Calculated properties

Compound  Space group  Case  Theory  Remark  Result  observed
TbMnSb₂  P4/nmm, tetragonal  -  DFT (r2SCAN)  doubtful: the run may have ended in a false, metastable or unconverged electronic or spin state  density of states within about 0.2 eV of the Fermi level 1.642 states/eV per atom; spin polarisation near the Fermi level -61.83 %; largest spin moment on one atom 5.840 μB  -
C4H6N4O3S2  P-1  at 2 GPa  r2SCAN+D3(BJ)  doubtful: the cell isn't fully relaxed  volume 9 Å³ per atom  C4H6N4O3S2 (P-1) at ambient pressure: volume = 10.81 Å³/atom (100 K, diffraction)
Sr₆SnO₈  Fm-3m, cubic  -  DFT (r2SCAN)  -  bulk modulus 93 GPa  -
Cd₂BiSbO₆  R-3, rhombohedral  -  DFT (PBEsol)  -  volume 14 Å³ per atom  -
MnNiTe2O8  P-3m1  on the lattice of MnNiSe2O8  hybrid DFT (HSE06)  -  calculated band gap 2.8 eV  -
ordered Ga₀.₂Al₀.₈N  I-4, tetragonal  +3% [110] uniaxial strain, lateral dimensions fixed  DD-r2SCANH  -  calculated smallest direct gap 5.354 eV  -
KNaPH  P3m1, trigonal  -  DFT (LDA)  doubtful: it includes the strain energy of another functional's geometry  formation energy -0.4 eV per atom  -
ordered Hf₀.₂₅Ti₀.₇₅Se₂  C2/m, monoclinic  ε_biax = +1.5% in the (001) plane  DFT (PBEsol)  doubtful: the average over energy may be far from the value at the Fermi level itself, and can even change the other way  density of states within about 0.4 eV of the Fermi level 0.296 states/eV per atom  -
Au₅Zn₄Al  P4/mmm, tetragonal  -  DFT (r2SCAN)  -  formation energy -0.2 eV per atom  -
BaMgBiTaO₆  F-43m, cubic  -  hybrid DFT (HSE06)  -  calculated smallest direct gap 2.565 eV  -
C₁₆H₄Cl₄N₄  P-1, triclinic  ε_biax = -0.5% in the (010) plane  rVV10  doubtful  hole mass (harmonic mean over directions) 1.262 m_e  -
B2 RuGa  Pm-3m, cubic  ε_biax = -1.5% in the (001) plane  DFT (LDA)  -  density of states within about 0.2 eV of the Fermi level 0.866 states/eV per atom; mean Fermi velocity 4.951 10⁵ m/s  -
VNiSb  Pnma, orthorhombic  at the lattice parameters of VNiAs  HISS  -  density of states within about 0.4 eV of the Fermi level 0.327 states/eV per atom  -
Rb₃KCu₂Sb₂  Pm, monoclinic  -  DD-PBE0  -  calculated band gap 1.8 eV  -
brookite titania  -  ε_biax = +0.75% in the (001) plane  DFT (r2SCAN)  -  hole mass (harmonic mean over directions) 1.533 m_e; energy relative to the unstrained cell 1.087 meV/atom; mean in-plane stress, positive in tension 2.443 GPa  unstrained TiO2 (anatase, I41/amd): hole mass = 0.8 m_e
LiScZr₂O₆  R3, rhombohedral  -  vdW-DF  -  electron effective mass 2.57 electron masses  -